Simulation summary

formula  space group  system  experimental value  functional  remark  result
paraelectric PbBi2Nb2O9  -  -  PbBi2Nb2O9 (Aurivillius, Cmc21): band gap = 2.88 eV (undoped, single-phase)  HSE06 hybrid DFT  -  computed E_gap 2.40 eV
EuCu2Te2  P-3m1  -  -  r2SCAN+rVV10  the magnetic order is undecided  net magnetization 1.40 μ_B/atom
Ru: the Ru(0001) surface with 1 C, 1 Ru and 3 H added, structure 95068c  -  -  -  Ours   (PBEsol)  -  energy relative to the starting structure -0.13 eV
TlLaO2  P-3m1  -  -  r2SCAN+rVV10  -  volume per atom 19.1 Å³ per atom
Dy3Y2Pd2Pb  I4cm  point defect H_i  -  r2SCAN meta-GGA  4f moments left out  Eb of one added H atom 1.23 eV; ΔV_rel(H_i) -0.3 Å^3; change in total cell magnetisation on addition of one hydrogen atom 0.00 Bohr magnetons
YAgTe2  P-421m  -  -  r2SCAN+rVV10  -  volume per atom 29.3 Å³ per atom
ThSnBr6  P-31c  -  -  r2SCAN+rVV10  -  computed E_gap 2.81 eV
spinel Y2MgSe4  -  point defect As_Se  -  r2SCAN, against HSE06's band edges  -  defect donor level below the conduction band edge 1.61 eV; height of the impurity acceptor level above the valence-band edge 1.08 eV; trap depth of the deepest defect level, relative to the nearest band edge 1.08 eV
GaAs region 0.95 µm thick with a doping level of 1 × 10¹⁵ cm⁻³  -  -  -  PBE phonon scattering with HSE06-matched bands in an energy-diffusion equation  -  drift velocity of electrons at breakdown 0.512 10⁷ cm/s
melilite-type Sr2ZnSi2O7  -  -  -  r2SCAN meta-GGA  -  shear modulus 47 GPa; E 122 GPa
Cu with 0.5% Zr, 30 nm grains and Σ5(310) boundaries  -  -  -  DFT (PBE)  -  activation energy Q of the metal in the covered grain boundary 1.36 eV; energy of segregation -1.80 eV
Si: the Si(001) surface with 1 B, 1 Cl and 2 Si added, structure 4af86b  -  -  -  r2SCAN meta-GGA  -  energy relative to the starting structure -0.50 eV
Cr³⁺ in Cs2LiScCl6  -  -  -  VASP and PySCF (embedded CASSCF)  -  ⁴A_2 → ²E transition energy 2.369 eV; ⁴T_2 absorption 1.462 eV; luminescence energy 1.135 eV
AlSbO4  P21212  -  -  r2SCAN+rVV10  -  bulk modulus 227 GPa
Ca2Y3Pb3  P63/mcm  -  -  DFT (PBE)  -  net magnetization 0.07 μ_B/atom
AcRhGe  Pnma  (102) surface plane  -  r2SCAN meta-GGA  -  surface energy σ 0.90 J/m2
La2ScInO6  R3  -  -  r2SCAN meta-GGA  -  shear modulus 67 GPa; E 172 GPa
Tl3AlF6  I4/m  (101) surface plane  -  r2SCAN+rVV10  -  ionisation energy 6.20 eV
CaAu  I41/amd  -  -  DFT (PBE)  -  volume per atom 26.1 Å³ per atom
NaBiF6  R-3  -  -  r2SCAN+rVV10  -  electron density-of-states effective mass 1.21 m0; smallest principal value of the conduction-band effective mass tensor 1.27 m0; effective electron mass mn* in the direction of largest mass 1.28 m0; valence-band DOS effective mass 36.00 m0; smallest principal effective mass of holes 12.83 m0; splitting between the top two valence bands at the VBM 0.00 eV
CsMgCl3  R-3m  -  CsMgCl3 (P63/mmc): band gap = 8.5 eV  HSE06 hybrid DFT  -  computed Eg (direct) 6.69 eV
Ag2Au3SeS4  C2/m  neutral point defect V_Ag  -  r2SCAN meta-GGA  -  change in total cell magnetization due to one vacancy 0.00 Bohr magnetons
SrTiO3  R-3c  -  -  r2SCAN meta-GGA  -  net magnetization 0.00 μ_B/atom
ZnBeS2  R3m  -  -  an optimally tuned hybrid with spin-orbit coupling  -  computed E_gap 4.48 eV
CdTe grown at 1000 °C (anion share 0) with Li at a doping level of 10^18.3 cm⁻³  -  -  -  Ours   (r2SCAN)  -  log10 of the p-type carrier density in 1/cm³ 17.74; base-10 logarithm of the compensating charge per cubic centimeter 17.8; solid solubility as log10(atoms/cm³) 21.39; solute supersaturation Δμ -0.665 eV
ordered YOBr0.5Cl0.5  P4mm  -  -  r2SCAN+rVV10  -  STH binding energy 0.40 eV; separation between the STH level and the top of the valence band 1.24 eV
Zr3Al3C5  R3m  -  -  r2SCAN meta-GGA  -  ΔHf -0.66 eV per atom
PdTa2Se6  C2/m  -  -  r2SCAN+rVV10  -  density 7.79 g/cm³; energy relative to competing phases -14 meV/atom; cohesive energy of the solid 4.93 eV per atom; total DOS at the Fermi energy 0.14 per eV per atom
HfO2: the (−111) surface of monoclinic HfO2 with 1 O and 4 H added, structure b7c3f3  -  -  -  Ours   (PBEsol)  -  energy relative to the starting structure -1.89 eV
BiICl2  C2/m  -  -  HSE06 hybrid DFT  -  computed E_gap 3.27 eV
Tl3ZnF5  P1  -  -  r2SCAN meta-GGA  -  ΔHf -2.10 eV per atom
Pd7TlH  F-43m  -  -  r2SCAN meta-GGA  -  volume per atom 14.2 Å³ per atom